DFT (PBE) gives InGa2AlO6 (space group R3, no. 146) (under biaxial strain of +1.5% in the (0001) plane) a lattice constant a of 5.200 Å, a lattice constant c of 13.63 Å, a density of 5.887 g/cm³, a mean distance to the nearest neighbour of 1.966 Å, a shortest distance from Al to its first shell of neighbours of 1.905 Å and a longest distance from Al to its first shell of neighbours of 2.030 Å.
rev-vdW-DF2 predicts that AlB5N6 (space group Amm2, no. 38) (under 1 GPa) has a lattice constant a of 6.263 Å, a lattice constant b of 2.592 Å, a lattice constant c of 13.76 Å, a density of 2.454 g/cm³, a mean distance to the nearest neighbour of 1.476 Å and a shortest distance from B to its first shell of neighbours of 1.377 Å.
DFT (PBEsol) predicts that Sr2HfZrO6 (space group Fm-3m, no. 225) (under 10 GPa) has a lattice constant a of 8.095 Å, a density of 6.773 g/cm³, a mean distance to the nearest neighbour of 2.191 Å, a shortest distance from Sr to its first shell of neighbours of 2.862 Å, a longest distance from Sr to its first shell of neighbours of 2.862 Å and a change in volume of -5.132 %.
DFT (PBEsol) gives α-silicon nitride (under biaxial strain of +3% in the (11-20) plane) a lattice constant a of 7.914 Å, a lattice constant c of 5.805 Å, a density of 3.036 g/cm³, a mean distance to the nearest neighbour of 1.750 Å, a shortest distance from Si to its first shell of neighbours of 1.740 Å and a longest distance from Si to its first shell of neighbours of 1.786 Å. Measurements on unstrained Si3N4 (α, P31c) find a = 7.75, c = 5.618 Å and a density of 3.19 g/cm³ (powder, X-ray density, X-ray diffraction).
DFT (PBE) gives LuTaO4 (space group P-4m2) a lattice constant a of 3.575 Å, a lattice constant c of 5.398 Å, a density of 10.11 g/cm³, a mean distance to the nearest neighbour of 2.085 Å, a shortest distance from Lu to its first shell of neighbours of 2.154 Å and a longest distance from Lu to its first shell of neighbours of 2.154 Å. Experiment gives LuTaO4 (phase not stated) a density of 9.75 g/cm³.
DFT (PBE) predicts that MgCuPI (space group Pmm2, no. 25) has a lattice constant a of 3.761 Å, a lattice constant b of 4.346 Å, a lattice constant c of 6.437 Å, a density of 3.878 g/cm³ and a mean distance to the nearest neighbour of 2.461 Å.
r2SCAN meta-GGA gives CsMnI3 (cesium manganese iodide) (space group P6_3/mmc, no. 194) a lattice constant a of 8.286 Å, a lattice constant c of 6.946 Å, a density of 4.572 g/cm³, a mean distance to the nearest neighbour of 3.156 Å, a shortest distance from Mn to its first shell of neighbours of 2.909 Å and a longest distance from Mn to its first shell of neighbours of 2.909 Å. Experiment gives it a = 8.19, c = 6.958 Å (diffraction).
r2SCAN meta-GGA predicts that Ru3Ir (space group Pmm2) (-0.75% biaxial strain in the (010) plane) has a lattice constant a of 2.695 Å, a lattice constant b of 4.310 Å, a lattice constant c of 4.674 Å, a density of 15.16 g/cm³, a mean distance to the nearest neighbour of 2.656 Å and a shortest distance from Ir to its first shell of neighbours of 2.661 Å.